crystal & space group & system & method & calculated E_gap [eV] & measured \\
\hline
AgNi6Sb & P-6m2 & on the lattice of Ni6InSb & HSE06 & 0.00 & - \\
InZnF6 & R-3 & +3.6% shear strain between [0001] and [1-100] & r2SCAN+D3(BJ) & 0.00 & - \\
rock-salt CdS & Fm-3m & +1% biaxial strain in the (111) plane & TM & 0.57 & unstrained CdS (P63mc): band gap 2.42 eV \\
NiIr2Ba & R3m & - & vdW-DF-C09 & 0.00 & - \\
TaYN2O & Pmc21 & on the lattice of LaTaN2O & HISS+SOC & 2.88 & unstrained TaYN2O (alloy, Pnma): band gap 2.1 eV (diffuse reflectance) \\
YBaTe2 & P4/mmm & - & PBEsol & 0.00 & - \\
Sn2SeS & Cm & - & HSE06 & 1.14 & - \\
Bi3SbSe3Te3 & R3m & - & sX-LDA & 0.53 & - \\
AgLa5S8 & I-4 & - & SCAN & 1.88 & - \\
In7As2Bi5 & R3m & on the lattice of In7As2Sb5 & HISS+SOC & 0.00 & - \\
Cd2Hg2SSeTe2 & Cmm2 & - & sX-LDA & 0.31 & - \\
In2Al2AsSb3 & Pmm2 & - & PBE0 & 1.53 & - \\